First-principles data

TiTaN2 (P-3m1, no. 164) by r²SCAN → min. optical phonon freq. at Γ (imag. as negative) 190.0 cm-1
B2 RhAl (Pm-3m) by GGA-PBE → density of states within about 0.4 eV of the Fermi energy 0.299 states/eV per atom, ħω_p (directional average) 4.848 eV, mean ρ0 × λ over crystal directions 17.14 10⁻¹⁶ Ω m²
ZrTiSi (R3m, no. 160) by r²SCAN → density of states within about 0.2 eV of the Fermi energy 0.442 states/eV per atom, average Fermi velocity 2.532 10⁵ m/s
rocksalt hafnium carbide, external pressure of 16 GPa by GGA-PBEsol → electron-phonon mass enhancement parameter λ 0.155, 300 K electron mean free path 29.85 nm
CsCl-type PdIn by GGA-PBEsol (remark: without LO-TO splitting) → highest phonon wavenumber at q = 0 (without LO–TO splitting) 145 cm-1
C54 TiSi2 (Fddd) by optB88-vdW → computed VBM–CBM gap 0.00 eV [experiment: band gap = 0 eV (a metal, no gap)]
cubic barium stannate (Pm-3m, no. 221), external pressure of 20 GPa by GGA-PBEsol → effective mass of electrons 0.23 m0 [experiment: BaSnO3 (cubic perovskite, Pm-3m): electron mass = 0.36 m_e (film, 7.6e+20 carriers per cm³, degenerate n-type, raised by nonparabolicity)]
3C-silicon carbide (F-43m, no. 216), (001) in-plane biaxial strain of +1% by PET-MAD-S 1.6 (machine-learned potential) → V/N 10.5 A^3/atom [experiment: unstrained SiC (F-43m): volume = 10.35 Å³/atom (diffraction)]